Compound, Symmetry, Case, Functional, Remark, Theoretical energy gap [eV], measured
BaHfN2, I-42d, -, mBEEF, -, 2.82, "BaHfN2 (P4/nmm): band gap = 2.17 eV (polycrystal, optical absorption edge)"
ScSnO2, R-3m, -, DFT (PBEsol), -, 0.00, -
BiSbTe5, No. 8, under uniaxial strain of -1% in the [010] direction, HSE06+D3(BJ), -, 0.80, -
CsRbAu2O4, No. 38, -, r2SCANh, -, 2.80, -
Na2CdSnTe4, I-4, -, HSE06 hybrid DFT, -, 1.97, -
HGaO2, No. 36, -, AK13, -, 4.86, HGaO2 (Pnma): band gap = 5.27 eV (film)
A15 Ta3Au, -, "+1% strain along the [001] axis, no transverse cell relaxation", HSE12s, -, 0.00, "unstrained Ta3Au (A15, Pm-3n): band gap = 0 eV (a metal, no gap)"
Ti2CSi, No. 31, at the lattice parameters of Zr2CSi, rev-vdW-DF2, -, 0.00, -
Na3WO3F3, No. 146, -, AM05, -, 4.42, -
AgHg2AlS4, No. 121, -, SOGGA11-X, -, 3.37, -
Cu2SiSe3, Cc, -, HSE06 hybrid DFT, -, 1.49, -
Sb2AsS2, No. 12, pressure: 2 GPa, optB88-vdW, -, 0.00, -
AcGaF6, R-3m, at 4 GPa, r2SCAN50, -, 13.01, -
CsMg4PAs2, P4/mmm, -, mBJ, -, 2.04, -
LaAuGa6, No. 123, "under biaxial strain of +2% in the (100) plane, other dimensions fixed", r2SCAN-L, -, 0.00, -
TaPd, No. 129, under uniaxial strain of +1.6% in the [100] direction, HSE06 hybrid DFT, -, 0.00, -
InGa2AlAs4, No. 25, +2.4% equibiaxial strain in (100), DFT-LDA, doubtful: the gap is so narrow that the bands may be crossed or inverted, 0.05, -
ZnTe, C2/m, -, vdW-DF-cx, -, 0.76, ZnTe (F-43m): band gap = 2.39 eV (2 K)
Ga2InAs3, No. 156, -, LDA (VWN), -, 0.00, -
In2AlP2Sb, No. 156, -, HSE06 hybrid DFT, doubtful, 0.20, -
PdSeO4, No. 15, under uniaxial strain of +3.6% in the [100] direction, DD-RSH-CAM, -, 5.43, -
Ca3MgTe4, Pm-3m, -, revM06, -, 2.42, -
Hf4PtS6Se4, No. 156, -, BEEF-vdW, -, 0.43, -
LiGaSi2O6, No. 21, at the lattice parameters of LiAlSi2O6, sX-LDA, -, 6.16, -